r2SCAN+SOC run on As1 Nb10 Sn3 Ta2 (space group Pmmm), Ga_Sn (next to 12 Nb), 1 out of 6 finished: mean density of states in a window of roughly ±0.4 eV centred on EF = 0.962 states/eV per atom
DFT-r2SCAN run on Ca2PtNi3 (space group R-3m), neutral C interstitial, 24-atom cell finished: mean density of states in a window of roughly ±0.4 eV centred on EF = 0.649 states/eV per atom
DFT-r2SCAN run on Nb1 Pd1 Ta1 (space group P4/nmm), Va_Ta×, 24-site supercell finished: mean density of states in a window of roughly ±0.4 eV centred on EF = 0.760 states/eV per atom
DFT-PBEsol run on FePt5 (space group P-62m) finished: mean density of states in a window of roughly ±0.4 eV centred on EF = 1.099 states/eV per atom, spin polarisation in the vicinity of the Fermi level = -5.73 %, maximum local spin moment = 3.267 μ_B
DFT-PBEsol run on C15 NpIr₂ finished: mean density of states in a window of roughly ±0.4 eV centred on EF = 2.160 states/eV per atom, spin polarisation in the vicinity of the Fermi level = 63.03 %, maximum local spin moment = 3.284 μ_B [expt.: ordered moment 0.6 μB (polycrystal, for Np, 237Np Mössbauer hyperfine field)]
DFT-r2SCAN run on Ca4Zn3Sn (space group R-3m), Au substituting for Zn (8-fold site), 1 in 12 finished: mean density of states in a window of roughly ±0.4 eV centred on EF = 0.564 states/eV per atom
r2SCAN+rVV10 run on Pt3 S1 Se4 Te1 (space group P3) finished: mean density of states in a window of roughly ±0.4 eV centred on EF = 0.234 states/eV per atom
DFT-r2SCAN run on CrPd6Sn (space group P4/mmm) finished: mean density of states in a window of roughly ±0.4 eV centred on EF = 0.892 states/eV per atom, spin polarisation in the vicinity of the Fermi level = 40.41 %, maximum local spin moment = 3.474 μ_B